Simulation summary

## GaInNAs [R3m, #160]
PET-MAD-S 1.6 (machine-learned potential) results
ΔE_f: -0.22 eV/atom

## W3Ti2SiC6 [P-62m]
DFT (LDA) results
remark: doubtful: it includes the strain energy of another functional's geometry
ΔE_f: -0.14 eV/atom

## Mo2SSe3 [Pmn21, #31], free-standing 2D crystal, 1 ML
PBE+D3(BJ) results
ΔE_f: -0.66 eV/atom

## Bi2Sb4Se9, free-standing 2D crystal
r²SCAN+rVV10 results
remark: doubtful: it includes the strain energy of another functional's geometry
ΔE_f: -0.28 eV/atom

## Pt3Se4Te2 [P3m1], sheet, 1 layer
DFT (LDA) results
remark: doubtful: it includes the strain energy of another functional's geometry
ΔE_f: -0.35 eV/atom

## Ti2FeS4 [C2/m, #12]
DFT (PBEsol) results
remark: doubtful: it includes the strain energy of another functional's geometry
ΔE_f: -1.27 eV/atom

## Al3Ti4Si4Ge [C2, #5]
DFT (r2SCAN) results
ΔE_f: -0.40 eV/atom

## MnKS2 [C2/c, #15]
DFT (PBE) results
ΔE_f: -0.91 eV/atom

## cadmium(II) sulfide (CdS) [P63mc, #186]
TPSS results
remark: doubtful: it includes the strain energy of another functional's geometry
ΔE_f: -0.61 eV/atom
measured: CdS (greenockite, P63mc): formation enthalpy -161.9 kJ/mol (298.15 K)

## titanium(IV) sulfide (TiS2) [P-3m1, #164], free-standing 2D crystal, 1 ML
PBE+D3(BJ) results
ΔE_f: -1.30 eV/atom

## Y3LaSe4 [Pm-3m, #221]
DFT (LDA) results
ΔE_f: -1.92 eV/atom

## ferrous selenide (FeSe) [P4/nmm, #129]
SevenNet-0 (machine-learned potential) results
remark: doubtful: it includes the strain energy of another functional's geometry
ΔE_f: -0.31 eV/atom
measured: formation enthalpy -75.3 kJ/mol (298 K)

## tungsten digermanide (WGe2) [I4/mmm, #139]
PET-OMat-S (machine-learned potential) results
ΔE_f: 0.07 eV/atom

## CrSiTe3 [R-3], sheet, 1 layer
rVV10 results
ΔE_f: -0.03 eV/atom

## PtMoS3Se [Pm, #6]
r²SCAN+rVV10 results
remark: doubtful: it includes the strain energy of another functional's geometry
ΔE_f: -0.48 eV/atom

## Sn3In [I4/mmm, #139]
DFT (PBE) results
ΔE_f: 0.04 eV/atom

## 2H-SiGe
PET-MAD-S 1.6 (machine-learned potential) results
ΔE_f: 0.03 eV/atom

## L10 PtFe [P4/mmm]
MACE-MPA-0 (machine-learned potential) results
ΔE_f: -0.23 eV/atom
measured: formation enthalpy -0.238 eV per atom (give or take 0.02)

## SnSiO4 [P-421m, #113]
r²SCAN+rVV10 results
remark: doubtful: it includes the strain energy of another functional's geometry
ΔE_f: -2.40 eV/atom

## Zn6TeSO4 [Cm]
PBE+D2 results
remark: doubtful: it includes the strain energy of another functional's geometry
ΔE_f: -1.12 eV/atom

## TiGeO4 [I41/a, #88]
DFT (LDA) results
remark: doubtful: it includes the strain energy of another functional's geometry
ΔE_f: -2.68 eV/atom

## AlGa3In2Sb6 [Cm, #8]
vdW-DF results
remark: doubtful: it includes the strain energy of another functional's geometry
ΔE_f: -0.12 eV/atom

## Pb4SSe2Te [Cm, #8]
WC results
remark: doubtful: it includes the strain energy of another functional's geometry
ΔE_f: -0.43 eV/atom

## γ-sodium metaaluminate
DFT (PBEsol) results
ΔE_f: -2.63 eV/atom
measured: NaAlO2 (Pna21): formation enthalpy -1130 kJ/mol (298 K, thermochemical tables)